{"formula": "CoFe6Ge", "sg": "No. 123", "xc": "DFT-r2SCAN", "total magnetic moment per atom [μB per atom]": 2.13}
{"formula": "Ir6VTi", "sg": "No. 187", "xc": "HSEsol", "volume per atom [Å³/atom]": 13.6}
{"formula": "GaCsSe2", "sg": "No. 71", "case": "under 8 GPa pressure", "xc": "revTPSS", "strong-absorption edge at α = 10 × 10⁴ cm⁻¹ [eV]": 3.009, "589 nm reflectivity [%]": 22.37, "589 nm refractive index": 2.795, "k at 589 nm": 0.000, "193 nm refractive index": 2.219, "k at 193 nm": 2.203}
{"formula": "CrZrHf2N4", "sg": "No. 47", "xc": "DFT-HSE06", "calculated band gap [eV]": 0.00}
{"formula": "Fe2Co3Pt2Ni", "sg": "I-4m2", "xc": "DFT-PBEsol", "formation energy per atom [eV per atom]": -0.09}
{"formula": "Pd2Sb", "sg": "Cmc21", "xc": "MACE-MPA-0 (machine-learned potential)", "G_VRH [GPa]": 32.65, "modulus of elasticity (Hill average) [GPa]": 89.56, "νH": 0.372, "vL (polycrystal) [km s⁻¹]": 3.950, "vt (polycrystal) [km s⁻¹]": 1.785, "Debye temperature derived from elastic moduli [K]": 228.3}
{"formula": "Bi2TiHf3As2", "sg": "No. 164", "case": "P-3m1 chemical order, 0% hetero-pairs", "xc": "DFT-HSE06", "remark": "doubtful: it includes the strain energy of another functional's geometry", "formation energy per atom [eV per atom]": -0.73}
{"formula": "Al2NiCo", "sg": "No. 225", "xc": "AM05", "total magnetic moment per atom [μB per atom]": 0.00}
{"formula": "CoRu3NbTi3", "sg": "No. 99", "xc": "DFT-HSE06", "near-Fermi-level density of states (DOS, window half-width ≈ 0.2 eV) [states/eV per atom]": 0.223, "near-EF spin polarization [%]": 11.17, "maximum local spin moment [μB]": 1.921}
{"formula": "Ga6Te2Se3S", "sg": "No. 156", "xc": "SevenNet-0+D3(BJ) (machine-learned potential)", "remark": "without LO-TO splitting", "highest-frequency Γ mode without LO–TO splitting [1/cm]": 281}
{"formula": "Ga2TeSe", "sg": "No. 156", "xc": "sX-LDA", "calculated band gap [eV]": 0.90, "observed": "GaTe0.5Se0.5 (alloy, monoclinic, C2/m): band gap = 1.8 eV (nanostructure, photoluminescence)"}
{"formula": "C10H6Se2", "sg": "No. 2", "case": "under 1 GPa pressure", "xc": "rVV10", "volume per atom [Å³/atom]": 11.0, "observed": "C10H6Se2 (P-1) at ambient pressure: volume = 12.25 Å³/atom (298 K, diffraction)"}
{"formula": "lithium gallium diselenide", "sg": "No. 115", "xc": "PBEsol+D3(BJ)", "frequency of the lowest Γ-point optical mode (negative values denote imaginary frequencies) [1/cm]": 67.26}
{"formula": "Cr3Mo2C2", "sg": "No. 12", "xc": "DFT-r2SCAN", "unit-cell edge length a [Å]": 8.458, "b-axis length [Å]": 2.862, "lattice parameter c [Å]": 6.625, "density ρ [g/cc]": 8.455, "mean nearest-neighbor separation [Å]": 2.096, "conventional unit-cell parameter β [deg]": 114.4}
{"formula": "Au3Cu5Co2Fe2", "sg": "No. 8", "case": "-1% isotropic strain within the (001) plane", "xc": "EAM (force field)", "E(ε) − E(0) [meV/atom]": 0.507, "mean biaxial stress (tension positive) [GPa]": -0.659}
{"formula": "GaTlSSe", "sg": "No. 186", "xc": "HSE06+D3", "volume per atom [Å³/atom]": 26.2}